Simulation summary

compound  space group  case  theory  remark  calculated E$_{gap}$ [eV]  experiment
BCT-zinc oxide  -  ε$_{biax}$ = +3% in the (001) plane  GW (G0W0 from PBE)  -  1.70  unstrained ZnO (phase not stated): band gap 3.2 eV (near room temperature)
chalcopyrite copper gallium diselenide  -  ε$_{biax}$ = +1.6% in the (001) plane  DFT-LDA  -  0.00  unstrained CuGaSe2 (chalcopyrite, I-42d): band gap 1.68 eV (300 K)
trigonal CsSbP$_2$O$_8$  P$\bar{3}$, #147  -1.6% [0001] uniaxial strain  optB88-vdW  -  2.50  -
orthorhombic Al$_3$PAs$_2$  Imm2, #44  -  GGA-PBE  -  1.47  -
gallium antimonide  -  ε$_{biax}$ = +2.4% in the (110) plane  GGA-PBE  -  0.00  unstrained GaSb (F-43m): band gap 0.67 eV
CuAu-I ordered InGaAs2  P-4m2  -  vdW-DF  -  0.00  Ga0.5In0.5As (alloy): band gap 0.8 eV (polycrystal, 100 K, direct, n = 5e16 to 2.5e18 cm-3, photoconductivity)
tetragonal Nb$_2$TaTiN$_4$  P4/mmm, #123  pressure: 6 GPa  optB86b-vdW  -  0.00  -
trigonal CoWSi  P3$_1$12, #151  -  GGA-PBE  -  0.00  -
monoclinic GaAsP$_2$Se$_6$  P2$_1$, #4  ε$_{biax}$ = +1% in the (100) plane  PBE0@PBE  -  1.68  -
BaSrHf2O6  P4/mmm  -0.8% biaxial strain in the (001) plane  GGA-PBE  -  3.62  -
tetragonal Sn$_2$Hf$_4$SiGeO$_{16}$  P$\bar{4}$m2, #115  -3% [100] uniaxial strain  HSEsol  doubtful: the cells may differ in a second way, such as a distortion that only some of them made, so their differences needn't come from the stated change  4.47  -
orthorhombic Sn$_3$Cu$_{12}$Sb  Pmm2, #25  ε$_{biax}$ = -1.5% in the (001) plane  GGA-PBE  -  0.00  -